{"formula": "orthorhombic Ga2TaSbO8", "sg": "Cmmm", "case": "at 6 gigapascals", "xc": "PBEsol", "Debye characteristic temperature from elastic data [K]": 561.4}
{"formula": "orthorhombic TiPt3Li2", "sg": "Cmmm", "xc": "PBEsol", "Debye characteristic temperature from elastic data [K]": 309.8}
{"formula": "tetragonal Tl2CdGeS4", "sg": "I-42m", "xc": "PBEsol", "Debye characteristic temperature from elastic data [K]": 164.6}
{"formula": "cubic RhCoHgAl", "sg": "F-43m", "case": "cell parameters taken from RhCoZnAl", "xc": "r2SCAN", "Debye characteristic temperature from elastic data [K]": 342.4}
{"formula": "tetragonal TiRh", "xc": "r2SCAN", "Debye characteristic temperature from elastic data [K]": 343.3, "measured": "TiRh (phase not stated): Debye temperature = 383 K (calorimetric)"}
{"formula": "Ba5Hg", "sg": "C2/m", "xc": "PBEsol", "Debye characteristic temperature from elastic data [K]": 116.0}
{"formula": "tetragonal MgNi2Al", "sg": "P4/mmm", "xc": "LDA", "Debye characteristic temperature from elastic data [K]": 473.8}
{"formula": "monoclinic SrCaRu2O6", "sg": "C2/m", "xc": "r2SCAN", "Debye characteristic temperature from elastic data [K]": 568.5}
{"formula": "tetragonal KAlTe2", "sg": "P4_2/m", "xc": "SevenNet-l3i5+D3(BJ) (machine-learned potential)", "Debye characteristic temperature from elastic data [K]": 98.56}
{"formula": "triclinic Ag2AlGaSSe3", "sg": "P1", "xc": "r2SCAN", "Debye characteristic temperature from elastic data [K]": 218.5}
{"formula": "monoclinic In2Ga3As5", "sg": "Cm", "xc": "GFN1-xTB (tight binding)", "Debye characteristic temperature from elastic data [K]": 239.6}
{"formula": "Sr2ZnPAs", "sg": "Cmc21", "xc": "PBEsol", "Debye characteristic temperature from elastic data [K]": 291.0}
{"formula": "rhombohedral TiAlCu3", "sg": "R-3m", "case": "ordered R-3m structure with 57% unlike-atom pairs", "xc": "SevenNet-0 (machine-learned potential)", "Debye characteristic temperature from elastic data [K]": 248.4}
{"formula": "orthorhombic Cu2Au3Sb", "sg": "Cmmm", "xc": "HSE06", "Debye characteristic temperature from elastic data [K]": 162.0}
{"formula": "monoclinic Li2Al2SiS6", "sg": "Cc", "xc": "PBEsol", "Debye characteristic temperature from elastic data [K]": 371.9}
{"formula": "orthorhombic ZrB", "sg": "Pnma", "case": "cell parameters taken from TiB", "xc": "r2SCAN", "Debye characteristic temperature from elastic data [K]": 754.8}
{"formula": "orthorhombic Mg4La4BiAs3O2", "sg": "Amm2", "case": "cell parameters taken from Mg4La4BiSb3O2", "xc": "PBEsol", "Debye characteristic temperature from elastic data [K]": 292.3}
{"formula": "tetragonal Cs3Ag2I", "sg": "P4/mmm", "xc": "vdW-DF2", "Debye characteristic temperature from elastic data [K]": 106.1}
{"formula": "monoclinic CaO6Br2", "sg": "C2/c", "xc": "PBEsol", "Debye characteristic temperature from elastic data [K]": 273.6}
{"formula": "orthorhombic Ga2AlN2P", "sg": "Imm2", "xc": "PBEsol", "Debye characteristic temperature from elastic data [K]": 575.5}
{"formula": "monoclinic FrHgCu2S2", "sg": "C2/m", "case": "cell parameters taken from FrAuCu2S2", "xc": "PBEsol", "Debye characteristic temperature from elastic data [K]": 112.8}
{"formula": "orthorhombic Pt10SnPb", "sg": "Pmmm", "xc": "r2SCAN", "Debye characteristic temperature from elastic data [K]": 203.2}
{"formula": "tetragonal V2PdAu", "sg": "P4/mmm", "xc": "HSE06", "Debye characteristic temperature from elastic data [K]": 397.1}
{"formula": "tetragonal CoRh6Ag", "sg": "P4/mmm", "xc": "PET-OMat-S (machine-learned potential)", "remark": "not the ground state", "Debye characteristic temperature from elastic data [K]": 387.2}
{"formula": "monoclinic NiCu2Sn4", "sg": "C2/m", "xc": "r2SCAN", "Debye characteristic temperature from elastic data [K]": 280.3}
{"formula": "Al6PAs5", "sg": "R3", "xc": "HSE06", "Debye characteristic temperature from elastic data [K]": 418.6}
{"formula": "Ni2Pd2Sn3", "sg": "Amm2", "case": "on the lattice of Ni2Cu2Sn3", "xc": "PBEsol", "Debye characteristic temperature from elastic data [K]": 240.7}
{"formula": "CaYCu2Ga", "sg": "Imm2", "xc": "PBEsol", "Debye characteristic temperature from elastic data [K]": 301.1}
{"formula": "orthorhombic CaLaPt2Si4", "sg": "Amm2", "case": "cell parameters taken from CaLaNi2Si4", "xc": "r2SCAN", "Debye characteristic temperature from elastic data [K]": 370.1}
{"formula": "Nb8Ni3Ru", "sg": "C2/m", "xc": "PBEsol", "Debye characteristic temperature from elastic data [K]": 317.5}
{"formula": "VCd3", "sg": "Pm-3m", "xc": "PBEsol", "Debye characteristic temperature from elastic data [K]": 209.6}
{"formula": "tetragonal AlTaNi2", "sg": "P4/mmm", "xc": "r2SCAN", "Debye characteristic temperature from elastic data [K]": 404.5, "measured": "AlTaNi2 (Fm-3m): Debye temperature = 299 K (calorimetric, low-temperature specific heat)"}